Calculated properties

- O6 Ta1 V1 Zn1 in P1, +2% biaxial strain in the (001) plane: HSE06 hybrid DFT calculated band gap 4.1 eV
- Hf3 Pt4 V1 in I4mm: r2SCAN meta-GGA calculated band gap 0.0 eV
- Hg1 O6 Ti2 Zn1 in R3: vdW-DF3-opt2 calculated band gap 2.3 eV
- Be3Zn3S5Se in P3m1, -2% biaxial strain in the (0001) plane: GGA-PBEsol calculated band gap 1.6 eV
- NbCu in Pmmn: rSCAN calculated band gap 0.0 eV
- Ag1 Cl5 Li4 in R3m: evGW0@r2SCAN calculated band gap 5.5 eV
- Cu2 La1 O2 Sc1 Te2 in P4mm: HSE06 hybrid DFT calculated band gap 1.1 eV
- Y6C2NO3 in C2/m, at 4 GPa: DFT-LDA calculated band gap 0.0 eV
- Be1 S2 Zn1 in P-4m2: GGA-PBEsol calculated band gap 2.9 eV
- Al1 Rh1 Ru1 Ti1 in F-43m: r2SCAN+SOC (remark: doubtful: the gap is so narrow that the bands may be crossed or inverted) calculated band gap 0.0 eV
- Sb2 Sc3 Se1 in Immm, -2.4% uniaxial strain along [100]: HSE06 hybrid DFT calculated band gap 0.0 eV
- Cu1 S2 Sc1 in I-42d: AM05+U calculated band gap 1.6 eV; vs experiment: Cu1 S2 Sc1 (P3m1): band gap 1.8 eV (optical absorption)